## PrNi₂Pt₃ (#191)
r2SCAN meta-GGA results
remark: 4f moments left out; the magnetic order is undecided
largest atomic moment: 0.41 μB
magnetisation: 0.00 T
size of the spin polarisation at Fermi level: 0.00 %
lead of parallel spins over the best other order: -2 meV per magnetic atom

## Ni₅Pt (#65)
r2SCAN meta-GGA results
largest atomic moment: 0.88 μB
magnetisation: 0.72 T
size of the spin polarisation at Fermi level: 75 %
lead of parallel spins over the best other order: 74 meV per magnetic atom

## LiCa₈Mn₁₅Sb₁₆ (#8)
r2SCAN+rVV10 results
largest atomic moment: 4.25 μB
magnetisation: 0.05 T
size of the spin polarisation at Fermi level: 6 %
lead of parallel spins over the best other order: -212 meV per magnetic atom

## CoGa2O4 (P4122)
r2SCAN meta-GGA results
largest atomic moment: 2.57 μB
magnetisation: 0.24 T

## Ti₂ZnAl (#123)
r2SCAN meta-GGA results
remark: the magnetic order is undecided
largest atomic moment: 0.79 μB
magnetisation: 0.36 T
size of the spin polarisation at Fermi level: 29 %
lead of parallel spins over the best other order: 1 meV per magnetic atom

## Sc3V2Si3 (P63/mcm)
r2SCAN meta-GGA results
largest atomic moment: 1.44 μB
magnetisation: 0.00 T
size of the spin polarisation at Fermi level: 0.00 %
lead of parallel spins over the best other order: -79 meV per magnetic atom

## EuSbO₄ (#14)
r2SCAN+rVV10 results
remark: the magnetic order is undecided
largest atomic moment: 5.94 μB
magnetisation: 0.91 T
lead of parallel spins over the best other order: 0.0 meV per magnetic atom

## MnBe₂Si (#119)
r2SCAN meta-GGA results
largest atomic moment: 1.94 μB
magnetisation: 0.00 T
size of the spin polarisation at Fermi level: 0.00 %
lead of parallel spins over the best other order: -102 meV per magnetic atom

## Ru₂Be₂Ga (#139)
r2SCAN meta-GGA results
remark: the magnetic order is undecided
largest atomic moment: 0.26 μB
magnetisation: 0.00 T
size of the spin polarisation at Fermi level: 0.00 %
lead of parallel spins over the best other order: -2 meV per magnetic atom

## CaNiSi₂O₆ (#15)
r2SCAN+U+rVV10 results
largest atomic moment: 1.73 μB
magnetisation: 0.00 T
lead of parallel spins over the best other order: -2 meV per magnetic atom

## Ra7Ca2Mn3V2O20 (R-3m)
r2SCAN+U results
largest atomic moment: 2.57 μB
magnetisation: 0.00 T
lead of parallel spins over the best other order: -16 meV per magnetic atom

## PdCrW2O8 (Cmmm)
r2SCAN meta-GGA results
largest atomic moment: 2.36 μB
magnetisation: 0.17 T
size of the spin polarisation at Fermi level: 100 %
lead of parallel spins over the best other order: -47 meV per magnetic atom

## WMn2B (Cmcm)
r2SCAN+rVV10 results
largest atomic moment: 1.83 μB
magnetisation: 0.00 T
size of the spin polarisation at Fermi level: 0.00 %
lead of parallel spins over the best other order: -41 meV per magnetic atom

## CuFeO3 (P-1)
r2SCAN+U+rVV10 results
largest atomic moment: 3.78 μB
magnetisation: 0.00 T
lead of parallel spins over the best other order: -65 meV per magnetic atom

## U₂Mo (#69)
r2SCAN meta-GGA results
largest atomic moment: 0.10 μB
magnetisation: 0.00 T
size of the spin polarisation at Fermi level: 0.00 %
lead of parallel spins over the best other order: -9 meV per magnetic atom

## ScFe₃Co₈Ga₄ (#166)
r2SCAN meta-GGA results
largest atomic moment: 2.95 μB
magnetisation: 0.97 T
size of the spin polarisation at Fermi level: 16 %
lead of parallel spins over the best other order: 9 meV per magnetic atom

## spinel MnRh₂O₄
r2SCAN+rVV10 results
largest atomic moment: 3.91 μB
magnetisation: 0.00 T
lead of parallel spins over the best other order: -18 meV per magnetic atom

## Li₆V₂O₇ (#2)
r2SCAN+rVV10 results
largest atomic moment: 0.71 μB
magnetisation: 0.00 T
lead of parallel spins over the best other order: -25 meV per magnetic atom

## BiRuO5 (P1)
r2SCAN+rVV10 results
largest atomic moment: 0.43 μB
magnetisation: 0.00 T
lead of parallel spins over the best other order: -2 meV per magnetic atom

## Y₁₆NiW₇O₄₈ (#1)
r2SCAN meta-GGA results
remark: the magnetic order is undecided
largest atomic moment: 0.62 μB
magnetisation: 0.03 T
lead of parallel spins over the best other order: 0.0 meV per magnetic atom

## ScMoGe (#189)
r2SCAN meta-GGA results
remark: the magnetic order is undecided
largest atomic moment: 0.65 μB
magnetisation: 0.17 T
size of the spin polarisation at Fermi level: 20 %
lead of parallel spins over the best other order: 3 meV per magnetic atom

## Ta₂MnB₂ (#127)
r2SCAN meta-GGA results
largest atomic moment: 1.36 μB
magnetisation: 0.00 T
size of the spin polarisation at Fermi level: 0.00 %
lead of parallel spins over the best other order: -27 meV per magnetic atom

## TiVO₄ (#13)
r2SCAN+U results
largest atomic moment: 0.79 μB
magnetisation: 0.19 T
lead of parallel spins over the best other order: 2 meV per magnetic atom

## SrFeTeO₆ (#5)
r2SCAN meta-GGA results
largest atomic moment: 3.12 μB
magnetisation: 0.00 T
lead of parallel spins over the best other order: -5 meV per magnetic atom

## chromium arsenide (#194)
r2SCAN+rVV10 results
largest atomic moment: 2.79 μB
magnetisation: 0.00 T
size of the spin polarisation at Fermi level: 0.00 %
lead of parallel spins over the best other order: -31.8 meV per magnetic atom
experiment: CrAs (MnP type, Pnma): ordered moment 1.7 μB (for Cr, double helical order); CrAs (zincblende, F-43m): saturation magnetisation 0.704 T

## L12 Mn₃Ge (#221)
r2SCAN meta-GGA results
remark: the magnetic order is undecided
largest atomic moment: 3.52 μB
magnetisation: 0.00 T
size of the spin polarisation at Fermi level: 0.00 %
lead of parallel spins over the best other order: -117 meV per magnetic atom
experiment: ordered moment 0.87 μB (powder, for Mn, saturation magnetisation per Mn); Mn3Ge (D0_22, I4/mmm): saturation magnetisation 0.09 T (298 K)

## Mg₂Ti₇O₁₅ (#11)
r2SCAN meta-GGA results
largest atomic moment: 0.46 μB
magnetisation: 0.08 T
size of the spin polarisation at Fermi level: 99 %

## Zn₄Fe₄ScRh₃O₁₆ (#12)
HSE06 hybrid DFT results
largest atomic moment: 4.06 μB
magnetisation: 0.00 T
lead of parallel spins over the best other order: -5 meV per magnetic atom

## Na15Pb4 (I-43d)
r2SCAN meta-GGA results
remark: the magnetic order is undecided
largest atomic moment: 0.08 μB
magnetisation: 0.01 T
size of the spin polarisation at Fermi level: 36 %
lead of parallel spins over the best other order: 1 meV per magnetic atom

## MgCoNi (Cmcm)
r2SCAN meta-GGA results
largest atomic moment: 1.82 μB
magnetisation: 0.62 T
size of the spin polarisation at Fermi level: 40 %
lead of parallel spins over the best other order: 17 meV per magnetic atom

## Ca₁₂BiFe₄Al₃Zr₈Si₄O₄₈ (#5)
r2SCAN+U results
largest atomic moment: 3.78 μB
magnetisation: 0.00 T
lead of parallel spins over the best other order: -8 meV per magnetic atom

## Ni₅IrGa₂ (#55)
r2SCAN meta-GGA results
largest atomic moment: 0.48 μB
magnetisation: 0.29 T
size of the spin polarisation at Fermi level: 38 %
lead of parallel spins over the best other order: 17 meV per magnetic atom